Calculations on PbZn$_3$S$_4$ [P-43m, No. 215] with PBEsol (remark: without LO-TO splitting) yield a top optical phonon of 298 cm-1.
Calculations on ordered KZnP$_{0.5}$As$_{0.5}$ [P-6m2, No. 187] with PET-OMat-S (machine-learned potential) (remark: without LO-TO splitting) yield a top optical phonon of 274 cm-1.
Calculations on LaMoN3 [Pmc21] (+0.8% uniaxial strain along [010]) with r2SCAN (remark: without LO-TO splitting) yield a top optical phonon of 929 cm-1.
With PBEsol, we obtain for LaScNi$_2$Sn$_2$ [P-3m1, No. 164] (remark: without LO-TO splitting) a top optical phonon of 230 cm-1.
With PBEsol, we obtain for ordered Sn$_{0.125}$Ge$_{0.125}$Si$_{0.75}$ [P-42m, No. 111] ((001)-plane biaxial strain: -1.2%) (remark: without LO-TO splitting) a top optical phonon of 473 cm-1.
With HSE06, we obtain for AlMo$_4$ [I4/m, No. 87] (remark: without LO-TO splitting) a top optical phonon of 329 cm-1.
With rev-vdW-DF2, we obtain for ZrRu2Sn [Fm-3m] (+1% biaxial strain in the (001) plane, other dimensions held) (remark: without LO-TO splitting) a top optical phonon of 198 cm-1.
With r2SCAN, we obtain for Cs$_3$AuBr$_2$ [I4/mmm, No. 139] (remark: without LO-TO splitting) a top optical phonon of 76 cm-1.
Calculations on WCo$_3$Al$_2$ [P4/mmm, No. 123] ((001)-plane biaxial strain: -1.5%) with EAM (force field) (remark: doubtful: it relaxed to a cell whose proportions differ from the given one's by over 8%; without LO-TO splitting) yield a top optical phonon of 291 cm-1.
With PET-OMAD-S+D3(BJ) (machine-learned potential), we obtain for BiSbTe$_3$ [P2/m, No. 10] (at p = 0.5 GPa) (remark: without LO-TO splitting) a top optical phonon of 155 cm-1. Measurements on BiSbTe3 (alloy, R-3m) at ambient pressure find a highest zone-centre phonon of 155.5 cm⁻¹ (Raman).
Calculations on PtCoNi2Si2 [P4mm] with HSE06 (remark: doubtful: a missing or small moment may come from starting with too little spin, or none; without LO-TO splitting) yield a top optical phonon of 494 cm-1.
With PBEsol, we obtain for ordered In$_{0.6}$Ga$_{0.2}$Al$_{0.2}$P [Cm, No. 8] (remark: without LO-TO splitting) a top optical phonon of 419 cm-1.
With PBEsol, we obtain for ordered RbSnP$_{0.5}$Sb$_{0.5}$ [P3m1, No. 156] (remark: without LO-TO splitting) a top optical phonon of 263 cm-1.
Calculations on AuAl [Pm-3m, No. 221] (at the lattice parameters of PdAl) with LDA (remark: without LO-TO splitting) yield a top optical phonon of 247 cm-1.
With PBEsol, we obtain for Zr$_4$N [Cmmm, No. 65] (remark: without LO-TO splitting) a top optical phonon of 525 cm-1.
Calculations on 2H-CrS$_2$ (strained +3.6% in shear between [11-20] and [0001]) with r2SCAN+D3(BJ) (remark: without LO-TO splitting) yield a top optical phonon of 523 cm-1.
With PBEsol, we obtain for MgPd$_5$ [Cmmm, No. 65] ((001)-plane biaxial strain: +1.2%) (remark: without LO-TO splitting) a top optical phonon of 269 cm-1.
With PBEsol, we obtain for YAgSe2 [P3m1] (remark: without LO-TO splitting) a top optical phonon of 209 cm-1.
Calculations on La2CCl2 [P-3m1] (on the lattice of Gd2CCl2) with HSE06+D3(BJ) (remark: without LO-TO splitting) yield a top optical phonon of 527 cm-1.
Calculations on Be$_3$HgTe$_4$ [P-43m, No. 215] with PBEsol (remark: without LO-TO splitting) yield a top optical phonon of 475 cm-1.
Calculations on Ti$_2$Cr [Cmcm, No. 63] (uniaxial strain ∥ [010]: +2.4%) with HSE06 (remark: without LO-TO splitting) yield a top optical phonon of 313 cm-1.
With HSE06+D3(BJ), we obtain for Cl [P2$_1$/c, No. 14] (remark: doubtful: it relaxed to a cell whose proportions differ from the given one's by over 8%; without LO-TO splitting) a top optical phonon of 551 cm-1. In experiments on Cl (Cmce), the highest zone-centre phonon is 540 cm⁻¹ (15 K, Raman spectroscopy).
Calculations on TiMnTe$_4$ [P-3m1, No. 164] with rVV10 (remark: without LO-TO splitting) yield a top optical phonon of 258 cm-1.
Calculations on ordered In$_{0.5}$Ga$_{0.5}$Sb$_{0.25}$As$_{0.75}$ [R3m, No. 160] with PET-OMat-S (machine-learned potential) (remark: without LO-TO splitting) yield a top optical phonon of 240 cm-1.
Calculations on SiSe$_2$ [Ibam, No. 72] (at p = 6 GPa) with r2SCAN+D3(BJ) (remark: without LO-TO splitting) yield a top optical phonon of 522 cm-1. Experimentally, SiSe2 (bulk chain structure of edge-sharing tetrahedra, Ibam) at ambient pressure has a highest zone-centre phonon of 515 cm⁻¹ (Raman).
With HSE06, we obtain for Ti$_3$Pt$_2$Ga [P4/mmm, No. 123] (remark: without LO-TO splitting) a top optical phonon of 305 cm-1.
With PBEsol, we obtain for CoAl$_4$ [I4/m, No. 87] (remark: without LO-TO splitting) a top optical phonon of 396 cm-1.
Calculations on ordered In$_{0.5}$Ga$_{0.5}$N [P3m1, No. 156] (at p = 6 GPa) with PBEsol (remark: without LO-TO splitting) yield a top optical phonon of 679 cm-1.
With SevenNet-l3i5 (machine-learned potential), we obtain for Mg$_2$CdN$_2$ [C2/m, No. 12] (at the lattice parameters of Mg$_2$ZnN$_2$) (remark: without LO-TO splitting) a top optical phonon of 676 cm-1.
With r2SCAN, we obtain for chalcopyrite BeSiN2 [I-42d] (+2% biaxial strain in the (110) plane) (remark: without LO-TO splitting) a top optical phonon of 875 cm-1.
Calculations on CdHg4SeTe4 [R3m] (+3% biaxial strain in the (11-20) plane) with SevenNet-l3i5 (machine-learned potential) (remark: without LO-TO splitting) yield a top optical phonon of 156 cm-1.
Calculations on BaSrZnMoO$_6$ [F-43m, No. 216] with PET-MAD-S 1.6 (machine-learned potential) (remark: without LO-TO splitting) yield a top optical phonon of 804 cm-1.